Ag2PbP2O7 (P-1): theory against experiment

Volume: calculated: HSE06 14.73 Å³/atom; the RPA on the volume (on r²SCAN's orbitals) 13.93 Å³/atom; PBEsol 13.71 Å³/atom; r²SCAN 13.93 Å³/atom; SevenNet-l3i5 (machine-learned potential) 14.94 Å³/atom | experiment: 14.17 Å³/atom (diffraction)